Calculated properties

LiAu3 in Pm-3m, 197Au Mössbauer spectrum | r2SCAN | quadrupole splitting (Au): -1.17 mm/s | field gradient Vzz (Au): -11.1 ×10²¹ V/m² | field gradient's asymmetry (Au): 0.00
Mg3Au2In in P4/mmm | r2SCAN | field gradient Vzz (Au): 2.53 ×10²¹ V/m² | field gradient's asymmetry (Au): 0.00 | quadrupole coupling size (Au): 33.4 MHz | highest NQR line (Au): 16.7 MHz
Sr3Fe(CN)3 in P-3 | r2SCAN | energy above hull: 0.0 meV/atom | cohesive energy: 5.37 eV/atom | density: 3.71 g/cm³
AsFO4Th in C2/m, at 300 K | r2SCAN | frequency below which heat is carried in 100 nm grains (90%): 241 cm-1
CaIn2O4 in Fd-3m, Pm-on-Ca substitution (Pm_Ca), in the growth that favours it most | r2SCAN with HSE06 band edges (remark: further charges may be stable) | formation energy with Fermi level in mid gap: -0.84 eV
CuAu(101) on AlPO4(10−12) (berlinite structure) | r2SCAN+rVV10 (remark: this method failed a lab check: a work of adhesion's change between two substrates) | work of separation: 0.56 J/m² | work of adhesion (at most twice the metal's surface energy): 0.56 J/m² | contact angle: 127 degrees
Tl3Bi3UTe8 in R-3m | r2SCAN+rVV10 | calculated least direct gap: 0.72 eV
Mo2CoRh in Pmmm | r2SCAN with spin–orbit coupling | orbital moments (spins along b, Co): 0.050 μB
AuI6Pu in P-1, Mössbauer signal from 197Au nuclei | r2SCAN+rVV10 | quadrupole splitting (Au): 1.41 mm/s | field gradient Vzz (Au): 13.3 ×10²¹ V/m² | field gradient's asymmetry (Au): 0.04
Ca3Ga5 in Cmcm | HSE06 with spin–orbit coupling | undoped Seebeck coefficient (300 K): 5 μV/K
GeIrNd in Pnma, Mössbauer signal from 193Ir nuclei | r2SCAN | quadrupole splitting (Ir): 3.38 mm/s | field gradient Vzz (Ir): 21.7 ×10²¹ V/m² | field gradient's asymmetry (Ir): 0.20
gamma-TeO2 in P212121, Nb on Te's site, in the growth that favours it most | r2SCAN with HSE06 band edges (remark: further charges may be stable) | formation energy with Fermi level at valence band top (charge +1): -0.45 eV | formation energy with Fermi level at valence band top (charge 0): 2.27 eV | formation energy with Fermi level at valence band top (charge -1): 4.50 eV
Ba4Hf3O10 in I4/mmm, Hf self-interstitial (Hf_i), in the growth that favours it most | r2SCAN with HSE06 band edges | formation energy with Fermi level at valence band top (charge +2): -0.15 eV
AuCaPt4 in F-43m | r2SCAN | field gradient Vzz (Pt): -16.6 ×10²¹ V/m² | field gradient's asymmetry (Pt): 0.00 | field gradient Vzz (Au): 0.00 ×10²¹ V/m²
cubic ILi | vdW-DF-cx (remark: without LO-TO splitting) | top optical phonon: 167 cm-1; vs observed: ILi (Fm-3m): highest zone-centre phonon 144 cm⁻¹ (film, far-infrared transmission)
Cr4SnGeC2 in P-6m2 | r2SCAN with spin–orbit coupling | orbital moments (spins along c, Ge): 0.004 μB | orbital moments (spins along a, Ge): 0.000 μB
LiNbO3-type O3TiZn in R3c, Cl-on-O substitution (Cl_O), in the growth that favours it most | r2SCAN with HSE06 band edges (remark: further charges may be stable) | formation energy with Fermi level in mid gap: 1.16 eV
HfNbMn2 in P4/mmm | r2SCAN with spin–orbit coupling | orbital moments (spins along c, Mn): -0.013 μB
Bi2MnF8 in C2/m | r2SCAN with spin–orbit coupling | orbital moments (spins along [0.97 −0.02 1], Mn): 0.002 μB | orbital moments (spins along [0 1 0.10], Mn): 0.002 μB
Al4PdPt3 in R3 | r2SCAN | field gradient Vzz (Pt): -1.20 ×10²¹ V/m² | field gradient's asymmetry (Pt): 0.72
MoNaO5P in C2/c | r2SCAN+U shifted to the HSE06 gap | direct absorption at 589 nm: 12 per μm
tetragonal barium titanate (100)/BaCu2O2(001) stack | r2SCAN+rVV10 | work of separation: 2.60 J/m² | interface dipole: 2.19 eV
InNi6Te2 in I4mm | r2SCAN with spin–orbit coupling | magnetic anisotropy constant: 0.11 MJ/m³ | magnetic anisotropy energy: 0.023 meV per magnetic atom
F-43m GaAs(100) on F-43m CuBr(100), fit 2 | r2SCAN+rVV10 with HSE06 band edges (remark: not checked against measurements) | valence offset (film less substrate): 0.09 eV; vs observed: the interface of GaAs with CuBr: valence band offset 0.85 eV (GaAs's edge is the higher, photoemission)
Ca2BeGe2O7 in P-421m | r2SCAN | rms displacement along one axis at 298 K (O): 0.114 Å
RbTlHg2Se4 in I222 | r2SCAN+rVV10 | field gradient's asymmetry (Tl): 0.08
GeYZn in P63/mmc | HSE06 with spin–orbit coupling | undoped Seebeck coefficient with scattering by density of states (300 K): -3 μV/K | undoped Seebeck coefficient with scattering by density of states (600 K): -4 μV/K | undoped Seebeck coefficient with scattering by density of states (900 K): -5 μV/K
Rb2LiEuI6 in Fm-3m | r2SCAN+U | Curie temperature: 8.4 K | mean field temperature: 11 K | Curie Weiss temperature: 11 K | magnon bandwidth: 1.7 meV
skutterudite CeFe4P12, on the r2SCAN structure | G₀W₀@r2SCAN, plus r2SCAN's shift by spin-orbit coupling | calculated least direct gap: 0.63 eV; vs observed: band gap 0.15 eV (optical spectroscopy)
Co2FePt in I-4m2 | r2SCAN | field gradient Vzz (Pt): 1.06 ×10²¹ V/m² | field gradient's asymmetry (Pt): 0.00
AuGaO2 in P63/mmc | r2SCAN | field gradient Vzz (Au): -17.1 ×10²¹ V/m² | field gradient's asymmetry (Au): 0.00 | quadrupole coupling size (Au): 226 MHz | highest NQR line (Au): 113 MHz
AuHf4In in P4/mmm | r2SCAN | field gradient Vzz (Au): -21.2 ×10²¹ V/m² | field gradient's asymmetry (Au): 0.00 | quadrupole coupling size (Au): 281 MHz | highest NQR line (Au): 140 MHz